Simulation summary

Ta₄NbVC₃ (P3m1) was studied in PBEsol (remark: doubtful: the k-mesh, or the interpolation on it, may be too coarse), where its near-Fermi-level density of states (DOS, window half-width ≈ 0.2 eV) equals 0.305 states/eV per atom. gamma-copper(I) bromide (F-43m) was studied in PBEsol, where its volume equals 21.8 Å3/atom. Experiment gives it a volume of 23.09 Å³/atom (diffraction). Bi2InSbTe6 (Cm) was studied in r²SCAN, where its harmonic mean of the directional hole effective masses equals 0.364 m₀. Pt3Au2Cu (P-3m1) (-1.5% uniaxial strain along [1-100]) was studied in PBEsol, where its near-Fermi-level density of states (DOS, window half-width ≈ 0.2 eV) equals 0.534 states/eV per atom, its E_strain equals 2.562 meV atom⁻¹ and its uniaxial normal stress (compression negative) equals -3.727 GPa. Within PET-MAD-S 1.6 (machine-learned potential), AlIn₃N₂PAs (P1) (-1% uniaxial strain along [001]) is found to have an E_strain of 0.695 meV atom⁻¹ and a uniaxial normal stress (compression negative) of -1.211 GPa. Within r2SCAN+rVV10, WCo (Pmma) (+1.5% biaxial strain in the (001) plane, other dimensions held) is found to have a near-Fermi-level density of states (DOS, window half-width ≈ 0.2 eV) of 0.838 states/eV per atom, a mean Fermi velocity ⟨v_F⟩ of 3.885 10⁵ m/s, an E_strain of 12.66 meV atom⁻¹ and an average in-plane normal stress (+ tensile, − compressive) of 10.39 GPa. Ti2Ni2InBi (I-42d) was studied in HISS (remark: doubtful), where its m_e* equals 0.49 m₀. RuWCN (I4₁md) (on the lattice of TiWCN) was studied in rev-vdW-DF2, where its near-Fermi-level density of states (DOS, window half-width ≈ 0.2 eV) equals 0.889 states/eV per atom. Within r²SCAN, Li2BaSnO4 (I-42m) (on the lattice of Li2BaGeO4) is found to have a lowest zone-centre optic mode frequency (negative when imaginary) of 136.4 cm-1, an average high-frequency dielectric constant of 3.539, a n_∞ (orientational average) of 1.881 and a n_e − n_o of 0.048. ordered Mg₀.₂₅Zn₀.₇₅ZrRh (I4mm) (-2.4% uniaxial strain along [001], other dimensions held) was studied in r²SCAN, where its lowest zone-centre optic mode frequency (negative when imaginary) equals 55.16 cm-1. Within HSE06, Sr₂H₃Br (P-3m1) is found to have a calculated E_g (direct) of 3.072 eV, a harmonic mean of the directional hole effective masses of 0.343 m₀, a polycrystalline shear modulus in the Voigt-Reuss-Hill approximation of 22.60 GPa, a polycrystalline Young's modulus (Hill) of 56.10 GPa, a C11 of 73.00 GPa and a C12 of 27.65 GPa. ZnSbP (I2₁2₁2₁) (on the lattice of ZnAsP) was studied in HISS+SOC, where its calculated E_g (direct) equals 1.482 eV.